DFT results

[r2SCAN+D3(BJ)] C3Cl3N3 (C2/c, monoclinic): cell volume per atom = 17.0 Å^3/atom; vs measured: C3Cl3N3 (Pmmn): volume = 21.63 Å³/atom (diffraction)